| formula | space group | system | functional | volume [Å³ per atom] | expt. |
|---|---|---|---|---|---|
| CsNa2Cl3 | P-3m1 | - | PBEsol0 | 27.0 | - |
| Pd7Ge3Si | P-6m2 | - | r2SCAN | 15.4 | - |
| stannite-type CZGeSe | - | - | GAM | 24.0 | volume 21.73 Å³/atom (diffraction) |
| orthorhombic Nb2WCo4Ag | Pmmm, No. 47 | +3% uniaxial strain along [100] | PBEsol | 13.3 | - |
| hexagonal Nb4Ga3 | P6/mmm, No. 191 | -0.5% uniaxial strain along [1-100] | r2SCAN | 16.4 | - |
| rock-salt TiC | Fm-3m | -1% uniaxial strain along [110] | TM | 10.0 | unstrained TiC (Fm-3m): volume 10.13 Å³/atom (diffraction) |
| trigonal In5GaN3Sb3 | P3m1, No. 156 | - | MACE-MPA-0 (machine-learned potential) | 22.4 | - |
| NiAs-type vanadium(II) sulfide | - | at 2.5 GPa | SevenNet-l3i5 (machine-learned potential) | 13.1 | VS (P63/mmc) at ambient pressure: volume 14.21 Å³/atom (diffraction) |
| monoclinic ordered Mg0.5Hg0.5S | Cm, No. 8 | +2% biaxial strain in the (001) plane | LDA | 23.6 | - |
| hexagonal In2SnP | P6_3/mmc, No. 194 | - | PBEsol | 23.9 | - |
| tetragonal LiAgCrO4 | I-4, No. 82 | - | LDA | 13.6 | - |
| rhombohedral Co3Al2 | R-3m, No. 166 | -1.6% uniaxial strain along [0001] | EAM (force field) | 13.9 | - |
| orthorhombic Pd4AuCuSn2 | Pmmm, No. 47 | -4.5% biaxial strain in the (001) plane | PET-OMat-S (machine-learned potential) | 16.1 | - |
| triclinic SbAsSe4 | P-1, No. 2 | - | r²SCAN+D3(BJ) | 27.7 | - |
| rhombohedral Y4N3 | R-3m, No. 166 | at 16 GPa | PBEsol | 15.1 | - |
| monoclinic Cu2SiSe3 | Cc, No. 9 | -2.4% biaxial strain in the (010) plane | PBEsol | 19.8 | - |
| rhombohedral Nb2V2C3N | R-3m, No. 166 | - | r²SCAN+SOC | 10.0 | - |
| monoclinic dibarium silicate (Ba2SiO4) | P2_1/m, No. 11 | -3.6% biaxial strain in the (100) plane | PBEsol | 16.9 | unstrained Ba2SiO4 (Pnma): volume 15.84 Å³/atom (diffraction) |
| orthorhombic SrPd2B2 | Fddd, No. 70 | - | PBEsol | 15.6 | - |
| A15 V3Si | Pm-3n | -0.75% uniaxial strain along [111] | vdW-DF2 | 13.5 | unstrained V3Si (Pm-3n): volume 13.15 Å³/atom (diffraction) |
| cubic HfRu3C | Pm-3m, No. 221 | +1.6% biaxial strain in the (110) plane | PBEsol | 13.4 | - |
| hexagonal La2O2S | P-3m1 | +1.5% biaxial strain in the (0001) plane | optB86b-vdW | 19.9 | unstrained La2O2S (P-3m1): volume 19.70 Å³/atom (diffraction) |
| tetragonal Ni4Pt4Cu | I4/mmm, No. 139 | -1.5% biaxial strain in the (110) plane | EAM (force field) | 12.3 | - |
| orthorhombic ordered Sn0.75Si0.25O2 | C222, No. 21 | - | vdW-DF2 | 13.8 | - |